Calculations on Au3SeF2 in Immm with r²SCAN+SOC yield a V/N of 18 A^3/atom.

Calculations on rhombohedral MgO$_{4}$Sc$_{2}$ in R3m, no. 160 with rigid-ion Morse (force field) yield a V/N of 13 A^3/atom.

With rVV10, we obtain for TeO2 in P42/mbc (remark: without LO-TO splitting) a maximum zone-center phonon frequency (no LO-TO splitting) of 743 1/cm. When TeO2 (P43212) is measured, the highest zone-centre phonon is 786 cm⁻¹ (single crystal, 85 K, Raman scattering).

Calculations on LuZrZn6 in P-6m2 with DFT-PBEsol yield a V/N of 16 A^3/atom.

With DFT-HSE06, we obtain for cubic AlRh$_{7}$ in Fm$\bar{3}$m, no. 225 a formation energy per atom of -0.3 eV per atom.

With PET-OMAD-S (machine-learned potential), we obtain for CsZn4BiAs2 in P4/mmm (at 1.5 GPa) a V/N of 23 A^3/atom.

With DFT-PBEsol, we obtain for orthorhombic Ge$_{3}$HfMn$_{3}$Sc$_{2}$ in Amm2, no. 38 a V/N of 16 A^3/atom.

With DFT-r2SCAN, we obtain for hexagonal GaHfPd in P$\bar{6}$m2, no. 187 a near-Fermi-level density of states (DOS, window half-width ≈ 0.2 eV) of 0.666 states/eV per atom, a direction-averaged Drude plasma frequency of 5.512 eV, a free-carrier plasma energy in the ab plane of 4.100 eV, a c-axis unscreened plasma energy of 7.584 eV, an orientationally averaged ρλ figure of merit of 9.494 10⁻¹⁶ Ω m² and an ab-plane ρ × λ of 15.96 10⁻¹⁶ Ω m².

Calculations on orthorhombic CHf$_{3}$N$_{3}$Zr in Immm, no. 71 with DFT-PBEsol yield an intrinsic resistivity at 300 K of 12 μΩ·cm.

With AM05, we obtain for trigonal Li$_{3}$S$_{3}$ScTe$_{3}$Y$_{2}$ in P31m, no. 157 (remark: doubtful: it includes the strain energy of another functional's geometry) a ΔE$_{mix}$ vs. P3m1 LiYSTe and P3m1 LiScSTe of 4.851 meV atom⁻¹.

Calculations on rhombohedral Ca$_{2}$CdO$_{6}$Se in R3, no. 146 (keeping the Ca$_{2}$CdTeO$_{6}$ lattice) with DFT-PBEsol (remark: without LO-TO splitting) yield a maximum zone-center phonon frequency (no LO-TO splitting) of 612 1/cm.

With DFT-r2SCAN, we obtain for tetragonal Cu$_{8}$Sc$_{2}$TiZr in I4/mmm, no. 139 a formation energy per atom of -0.2 eV per atom.

Calculations on orthorhombic P$_{2}$ScY$_{2}$Zr in Immm, no. 71 (under biaxial strain of +1.6% in the (001) plane) with DFT-PBEsol yield a lowest Γ-point phonon frequency excluding acoustic modes (imaginary reported as negative) of 118.9 1/cm.

With PBE0, we obtain for orthorhombic AsBiSr$_{2}$Zn in Cmc2$_{1}$, no. 36 a V/N of 31 A^3/atom.

Calculations on Cu2MgGeSe4 in I-4 with DFT-r2SCAN yield a lowest Γ-point phonon frequency excluding acoustic modes (imaginary reported as negative) of 60.18 1/cm.

Calculations on monoclinic ClCs$_{5}$F$_{4}$ in C2/m, no. 12 with DFT (LDA) (remark: doubtful) yield a conduction-band effective mass of 0.37 mₑ.

Calculations on triclinic AgInSe$_{3}$SnTe in P1, no. 1 with PBEsol+D3(BJ) yield a conduction-band effective mass of 0.10 mₑ.

Calculations on tetragonal SnTe$_{4}$Zr in I$\bar{4}$, no. 82 with DFT-r2SCAN (remark: doubtful) yield a mean clamped-ion dielectric constant of 9.509 and a zero-frequency electronic refractive index (directional average) of 3.084.

With r²SCAN+D3(BJ), we obtain for orthorhombic HfNO$_{2}$Y in I2$_{1}$2$_{1}$2$_{1}$, no. 24 a conduction-band effective mass of 0.57 mₑ.

With TASK, we obtain for In2AlP2As in P3m1 a theoretical minimum vertical band gap of 2.192 eV.

Calculations on rhombohedral Ba$_{2}$BiO$_{6}$Sb in R$\bar{3}$, no. 148 with G0W0+BSE yield an exciton binding energy (lowest direct state) of 0.385 eV, a lowest bright exciton energy of 3.430 eV and a real part of the complex refractive index at 589 nm with excitonic effects of 2.402.

Calculations on trigonal Ag$_{2}$Al$_{4}$CuPt in P3m1, no. 156 with DFT-HSE06 yield a near-Fermi-level density of states (DOS, window half-width ≈ 0.2 eV) of 0.158 states/eV per atom.

Calculations on rhombohedral Co$_{3}$IrSi$_{4}$ in R3, no. 146 with DFT-r2SCAN yield a Hill-averaged shear modulus G$_{H}$ of 108.9 GPa, a Young's modulus (Voigt–Reuss–Hill average) of 285.2 GPa, a c$_{11}$ of 388.1 GPa, a c$_{12}$ of 173.6 GPa, a c$_{13}$ of 173.8 GPa and a c$_{33}$ of 433.4 GPa.

Calculations on ScZrSnN in P-6m2 with DFT-r2SCAN yield a V/N of 17 A^3/atom.

With r²SCAN+SOC, we obtain for LaIn2BiTe4 in P2/m a formation energy per atom of -0.7 eV per atom.

With DFT-r2SCAN, we obtain for monoclinic Cu$_{2}$Ga$_{2}$SSe$_{3}$ in C2, no. 5 a conduction-band effective mass of 0.10 mₑ.

With vdW-DF2, we obtain for hexagonal CuSn in P6/mmm, no. 191 a near-Fermi-level density of states (DOS, window half-width ≈ 0.2 eV) of 0.468 states/eV per atom.

Calculations on tetragonal CoIn$_{5}$Y in P4/mmm, no. 123 with vdW-DF-C09 yield a near-Fermi-level density of states (DOS, window half-width ≈ 0.2 eV) of 0.358 states/eV per atom.

Calculations on monoclinic LiTa$_{2}$ in P2$_{1}$/m, no. 11 (external pressure of 5 GPa) with DFT-PBEsol yield a near-Fermi-level density of states (DOS, window half-width ≈ 0.2 eV) of 0.921 states/eV per atom.

Calculations on Sc2PAs in R-3m with optB88-vdW yield a V/N of 20 A^3/atom.

Calculations on AlScIn2N4 in I4/mmm (at 8 GPa) with DFT-HSE06 yield a lattice parameter a of 4.454 Å, a c of 8.779 Å, a crystal density of 6.818 g cm⁻³, a ⟨d$_{NN}$⟩ of 2.138 Å and an average distance from the Al site to its 6 nearest neighbors of 2.162 Å.

With r²SCAN+D3(BJ)-ATM, we obtain for hexagonal KLaO$_{2}$ in P6$_{3}$/mmc, no. 194 a V/N of 18 A^3/atom. Measurements on KLaO2 (R-3m) find a volume of 18.49 Å³/atom (diffraction).